Within HSE, InTeS (Cmcm) (at 4.5 GPa) (remark: without LO-TO splitting) is found to have a highest-frequency Γ mode without LO–TO splitting of 269 cm-1. trigonal BaSrSeSO8 (P3m1) ((10-10) in-plane biaxial strain of +0.5%) was studied in vdW-DF-cx, where its calculated E_gap equals 4.08 eV. Within GGA-PBEsol, cubic CaAg2La (Fm-3m) is found to have a theoretical density of 6.482 g/cm³, a ⟨dNN⟩ of 3.202 Å, a unit cell dimension a of 7.395 Å and an average nearest-neighbor distance at the 8-coordinate Ag site of 3.202 Å. Rh2O3(II)-type indium(III) oxide (uniaxial [010] strain of +1.5%, laterally clamped) was studied in GGA-PBEsol, where its E(ε) − E(0) equals 2.393 meV/atom and its uniaxial tensile stress (negative in compression) equals 4.104 GPa. L12 TaRh3 (Pm-3m) was studied in r2SCAN+SOC, where its average volume per atom equals 14.4 Å³ per atom. As measured, it has a volume of 14.38 Å³/atom (diffraction). Within SCAN, HgSnSe2 (P4/mmm) is found to have a heat of formation of -0.23 eV atom⁻¹. Within SevenNet-0 (machine-learned potential), cubic RbCsO (F-43m) (remark: without LO-TO splitting) is found to have a highest-frequency Γ mode without LO–TO splitting of 114 cm-1. Within r²SCAN, GaAlP2 (C2/m) is found to have an average volume per atom of 20.7 Å³ per atom. Within r²SCAN, rhombohedral Ra2LaSbO6 (R-3) (+0.75% axial strain in the [11-20] direction) is found to have a softest optical mode frequency at q = 0 (negative if unstable) of 27.36 cm-1, a mean clamped-ion dielectric constant of 4.063 and a polarization-averaged long-wavelength refractive index of 2.016. rhombohedral Li2InBiCl6 (R-3) was studied in DD-RSH-CAM, where its calculated E_gap equals 4.69 eV. cubic GeSi5N8 (F-43m) (at 4 GPa) was studied in r²SCAN, where its unit cell dimension a equals 7.777 Å, its theoretical density equals 4.591 g/cm³, its ⟨dNN⟩ equals 1.824 Å, its shortest Ge nearest-neighbour distance equals 1.837 Å, its longest Ge–neighbour distance in the first coordination sphere equals 1.837 Å and its change in cell volume equals -1.261 %. trigonal Co2AlGe2 (P-3m1) was studied in r²SCAN (remark: without LO-TO splitting), where its highest-frequency Γ mode without LO–TO splitting equals 360 cm-1.